First-principles data

compound & symmetry & system & observed & theory & remark & volume [Å³/atom] \\
\hline
BaZnF$_4$ (barium zinc fluoride) & Cmc2$_1$ & - & volume = 14.79 Å³/atom (10 K, diffraction) & PET-MAD-S 1.6 (machine-learned potential) & - & 14.8 \\
Hf$_4$Al$_2$CN & P$\bar{3}$m1 & -2.4% (0001) biaxial strain & - & GGA-PBE & - & 15.8 \\
SnPbSi2O8 & Imm2 & - & - & r²SCAN & - & 10.4 \\
α′-CoFe & - & at p = 6 GPa & CoFe (Pm-3m) at ambient pressure: volume = 11.66 Å³/atom (diffraction) & MEAM (force field) & - & 11.4 \\
SnSF$_2$ & P4/mmm & - & - & r²SCAN & doubtful & 20.6 \\
γ-Si3N4 & Fd-3m & +0.5% biaxial strain in the (001) plane & unstrained Si3N4 (P63/m): volume = 10.42 Å³/atom (diffraction) & GGA-PBEsol & - & 8.3 \\
La$_2$TiFeO$_6$ & Fm$\bar{3}$m & - & - & GGA-PBE & - & 12.4 \\
Hf$_2$TiNiSi$_8$ & Pm & +1.5% (001) biaxial strain & - & GGA-PBEsol & - & 15.1 \\
ordered ZnS$_{0.2}$Te$_{0.8}$ & R3m & +2.4% (0001) biaxial strain & - & PET-OMat-S (machine-learned potential) & - & 28.6 \\
Al4SbP3 & P-43m & +1% uniaxial strain along [001] & - & AM05 & - & 22.6 \\
Mo$_2$NbN$_3$ & P$\bar{6}$ & ε_[0001] = -0.75%, uniaxial & - & GGA-PBEsol & - & 10.8 \\
SnSi2 & Imma & at 3 GPa & - & GGA-PBEsol & - & 23.1 \\
ordered Mg$_{0.5}$Zn$_{0.5}$O & P3m1 & +2% (0001) biaxial strain & - & r²SCAN & - & 12.0 \\
TiPtSi$_2$ & Pm & - & - & PET-OMAD-S (machine-learned potential) & - & 15.1 \\
InGa$_2$B$_3$As$_2$P$_4$ & P1 & - & - & GGA-PBEsol & - & 17.1 \\
MoSSe & P$\bar{6}$m2 & -2.4% (0001) biaxial strain & - & PBE+D3(BJ) & - & 17.7 \\
La2TaNbO8 & C2 & -1.5% biaxial strain in the (100) plane & - & r²SCAN & - & 13.6 \\
Pb2HfTiS6 & Pmm2 & - & - & PBEsol+U & doubtful: it relaxed to a cell whose proportions differ from the given one's by over 8% & 23.6 \\
A-type lanthanum oxide & - & - & La2O3 (Ia-3): volume = 18.62 Å³/atom (diffraction) & PET-OMat-S (machine-learned potential) & - & 16.6 \\
NaBiS$_2$ (sodium bismuth sulfide) & I4$_1$/amd & -1% (001) biaxial strain & - & PET-MAD-S 1.6 (machine-learned potential) & - & 23.0 \\
InVO$_4$ (indium vanadate) & I4$_1$/a & ε_[110] = -1.5%, uniaxial & unstrained InVO4 (Cmcm): volume = 13.53 Å³/atom (diffraction) & GGA-PBEsol & - & 10.9 \\
KMgScH$_6$ & P$\bar{6}$m2 & - & - & r²SCAN & - & 10.2 \\
ordered Ga$_{0.5}$Al$_{0.5}$N & Pmn2$_1$ & - & - & GGA-PBEsol & - & 10.9 \\
NaCl (sodium chloride) & P6$_3$/mmc & - & NaCl (Fm-3m): volume = 21.99 Å³/atom (293 K, diffraction) & PET-MAD-S 1.6 (machine-learned potential) & - & 22.5 \\
ScBi$_2$SbTe$_6$ & R3m & - & - & PET-OMAD-S+D3(BJ) (machine-learned potential) & - & 29.9 \\
Al$_4$B$_4$P$_5$As$_3$ & P3m1 & - & - & WC & - & 16.8 \\
MoSn$_2$ & I4/mmm & - & - & MACE-MPA-0 (machine-learned potential) & - & 19.6 \\
HfMo2N3 & P-6m2 & -1.2% biaxial strain in the (0001) plane & - & r²SCAN & - & 10.4 \\
In3AlN4 & P3m1 & - & - & PBE+D3 & - & 14.4 \\
Pd6Li6Zn2SnGe & Fmm2 & - & - & PET-OMat-S (machine-learned potential) & - & 14.9 \\
La$_2$Ag$_3$Pd$_3$Al$_4$ & Amm2 & - & - & r²SCAN & - & 19.3 \\
ThGa$_2$ & P6/mmm & -0.75% (0001) biaxial strain & unstrained ThGa2 (P6/mmm): volume = 22.17 Å³/atom (diffraction) & GGA-PBEsol & - & 21.4 \\